Calculated properties

Compound	Space group	System	Method	Remark	Result	measured
NaTePO5	P-1	S(O) defect (site 5 of 5), sublattice concentration 1/20	r²SCAN0	-	calculated widest gap near the Fermi level 5.663 eV; calculated gap between filled and empty levels 5.663 eV	undoped NaTePO5 (P-1): band gap 3.83 eV (powder, 298 K, UV-vis-NIR diffuse reflectance)
SrCr2As2	I4/mmm	Va(Sr)^{0} defect, 25-atom supercell	r2SCAN	not the ground state	density of states within about 0.4 eV of the Fermi level 0.527 states/eV per atom; spin polarisation near the Fermi level -10.28 %; net spin moment of the cell 29.33 μB; largest spin moment on one atom 2.884 μB	-
TiMo3Se2Te6	P3m1	-	r²SCAN+rVV10	-	lattice constant a 3.533 Å; lattice constant c 27.69 Å	-
Ga5N2As2Sb	R3m	-	MACE-MPA-0 (machine-learned potential)	-	lowest optical phonon at the zone centre (negative if imaginary) 30.58 cm⁻¹	-
Ta4TiC5	R-3m	B substituting for C (site 2 of 3), 1 in 20	r2SCAN	-	lattice constant a 3.145 Å; lattice constant c 38.43 Å; mean distance from the doped site to its 6 nearest neighbours 2.242 Å; change in volume per atom 0.407 %	-
Cs2CoS2F	P-3m1	-	DD-r²SCANH+SOC	-	calculated band gap 2.4 eV	-
PrCo2Si2	I4/mmm	Va(Co)^{0} defect, 25-atom supercell	MVS	doubtful: the cells may be in different spin or electronic states, so their differences needn't come from the stated change	density of states within about 0.4 eV of the Fermi level 0.810 states/eV per atom; spin polarisation near the Fermi level 19.46 %	-
Co4Ni8Cu	C2/m	(100)-oriented surface, film 11.6 angstroms in thickness	r²SCAN+rVV10	-	magnetic moment 1.1 μB per atom	-
Ni8AgCu4Sn3	Pmmm	Co(Ni) defect (next to 2 Ag, 4 Cu, 4 Ni and 2 Sn), sublattice concentration 1/16	LDA	-	density of states within about 0.4 eV of the Fermi level 0.553 states/eV per atom	-
HfZrTi2Nb4Ge4	Amm2	-	PBEsol	-	calculated band gap 0.0 eV	-
Fe2IrZn	Cmmm	Va(Zn)^{0} defect, 32-atom supercell	BEEF-vdW	-	density of states within about 0.4 eV of the Fermi level 0.858 states/eV per atom; spin polarisation near the Fermi level -24.34 %; net spin moment of the cell 41.24 μB; largest spin moment on one atom 2.495 μB	-
Zr8N2O	C2/m	-	PBEsol	without LO-TO splitting	highest zone-center phonon 557 cm⁻¹	-
SrCa5Mg4	P4/mmm	(110)-oriented surface, film 8.4 angstroms in thickness	r2SCAN	-	density of states within about 0.2 eV of the Fermi level 0.960 states/eV per atom	-
Nb2NiGe2	C2/m	(001)-oriented surface, film 8.2 angstroms in thickness	HSE06	-	density of states within about 0.2 eV of the Fermi level 0.342 states/eV per atom	-
Ba2P7I	P21/m	-	HSE06	-	lattice constant a 6.415 Å; lattice constant b 7.001 Å; lattice constant c 12.15 Å	-
Sc3Ru2Co	Cmmm	-	PBEsol+DMFT	-	largest lasting moment of a d shell in the paramagnet 0.204 μB; largest instantaneous moment of a d shell 1.414 μB; mass enhancement of the quasiparticles 1.176	-
Ca3PBr2Cl	P4/mmm	-	vdW-DF2	-	formation energy -2.2 eV per atom	-
Ca2ZnGa7	P-4m2	Zn(Ga)^{0} defect (site 1 of 5), 30-atom simulation cell, with respect to the elemental phases	PET-OMAD-S (machine-learned potential)	-	formation energy 0.0 eV	-
RhCo3Sb12	R-3	Co(Sb)^{0} defect (next to 2 Co), 32-atom supercell	r²SCAN+rVV10	-	net spin moment of the cell 2 μB; largest spin moment on one atom 2.086 μB	-
tetragonal Pt3Al	P4/mbm	Rh(Al) defect, sublattice concentration 1/8	PBEsol	-	substitution energy 3.8 eV	-
Pd2CuAs	Fm-3m	Cu(As)^{0} defect, 32-atom supercell	r2SCAN	-	density of states within about 0.4 eV of the Fermi level 0.431 states/eV per atom	-
MgCo4Ga3	R-3m	(11-20)-oriented surface, film 4.0 angstroms in thickness	r2SCAN	-	density of states within about 0.2 eV of the Fermi level 0.623 states/eV per atom; spin polarisation near the Fermi level -32.82 %; largest spin moment on one atom 1.786 μB	-
Mg2ScPd	Cmcm	Ta(Sc) defect, sublattice concentration 1/6	LAK	-	density of states within about 0.4 eV of the Fermi level 0.605 states/eV per atom	-
La2Zn3Al6	P-62m	(10-10)-oriented surface, film 6.7 angstroms in thickness	PBEsol	-	surface energy 1.3 J/m²	-